Calculated properties

Crystal; Space group; Functional; Longitudinal velocity of sound [km/s]; Transverse elastic wave velocity [km/s]; Debye temp. [K]; experiment
PtHg; #123; PBE+D3; 3.44; 1.49; 192; PtHg (tetragonal, P4/mmm): Debye temperature = 206 K (from recoil-free fraction, in two-phase PtHg/Hg2Pt sample, 199Hg Mössbauer spectroscopy)
LaAu2Ge2; #139; r2SCAN+rVV10; 3.82; 1.92; 232; -
body-centered cubic niobium metal; -; revPBE; 4.91; 1.81; 225; longitudinal speed of sound = 5.122 km/s (cubic, 0 K), transverse speed of sound = 2.1 km/s (polycrystal, 293 K), Debye temperature = 268 K (from elastic constants, from measured elastic constants by VRH averaging)
Ni3TeO6; R3; optB86b-vdW; 6.59; 3.40; 518; -
C40 vanadium disilicide; -; MS2; 9.22; 5.83; 822; longitudinal speed of sound = 8.76 km/s (by ultrasonic measurement), transverse speed of sound = 5.535 km/s (ultrasonic), Debye temperature = 665 K (calorimetric, low-temperature specific heat)
bcc iron; -; r2SCAN+D3; 5.86; 2.94; 426; longitudinal speed of sound = 5912 m/s (bcc, polycrystal), transverse speed of sound = 3.23 km/s (polycrystal, 293 K), Debye temperature = 470 K (α (bcc), ferromagnetic)
chalcopyrite zinc tin arsenide; -; r2SCAN+D3; 4.51; 2.55; 286; transverse speed of sound = 2.49 km/s, Debye temperature = 271 K (chalcopyrite, calorimetric, 0 K value, low-temperature specific heat)
rock-salt RbBr; Fm-3m; RPBE; 2.37; 1.36; 123; longitudinal speed of sound = 2.585 km/s (rock salt, single crystal, 295 K, Hill average of single-crystal constants, ultrasonic pulse), transverse speed of sound = 1.37 km/s (B1, polycrystal), Debye temperature = 136 K (NaCl structure, 298 K, from elastic constants)
orthorhombic I; Cmce; r2SCAN+rVV10; 2.27; 1.34; 117; Debye temperature = 109 K (calorimetric, limit T to 0 K)
rocksalt sodium bromide; #225; MS2; 3.55; 2.04; 227; longitudinal speed of sound = 3.357 km/s (rock salt, 298 K, Hill average of single-crystal elastic constants, ultrasonic pulse), transverse speed of sound = 1.912 km/s (NaCl structure, polycrystal, derived from elastic constants and density, VRH average), Debye temperature = 225 K (rocksalt, calorimetric, low-temperature limit)
cubic CoSe2; Pa-3; optB86b-vdW; 5.16; 3.11; 403; Debye temperature = 345 K (calorimetric, low-temperature specific heat)
ferroelectric lithium tantalate; #161; DFT-LDA; 5.88; 3.51; 533; longitudinal speed of sound = 6.19 km/s, transverse speed of sound = 3.514 km/s (trigonal, 298 K, Hill average of single-crystal elastic constants), Debye temperature = 452 K (diffraction, tantalum-rich crystal, X-ray Debye-Waller factor)
β′-CuZn; -; OFR2; 4.65; 2.05; 261; Debye temperature = 288 K (from elastic constants, low-temperature elastic constants)
cubic strontium fluoride; #225; OFR2; 5.45; 3.03; 399; longitudinal speed of sound = 5.249 km/s (fluorite, 298 K, Hill average of single-crystal constants, ultrasonic pulse), transverse speed of sound = 2.852 km/s (260 K, Hill average of single-crystal elastic constants), Debye temperature = 382 K (fluorite, low-temperature limit)
H-phase Ti2CS; -; MS2; 9.06; 5.55; 786; longitudinal speed of sound = 8.2 km/s (hexagonal 211 MAX phase, ceramic, 300 K, ultrasonic echo-pulse), transverse speed of sound = 5.2 km/s (hexagonal 211 MAX phase, ceramic, 300 K, ultrasonic echo-pulse), Debye temperature = 765 K (hexagonal 211 MAX phase, ceramic, calorimetric, specific heat)
hcp technetium; -; r2SCAN+rVV10; 6.64; 3.43; 472; longitudinal speed of sound = 6220 m/s (hcp, polycrystal, 298 K), transverse speed of sound = 3270 m/s (hcp, polycrystal, 298 K), Debye temperature = 411 K (A3)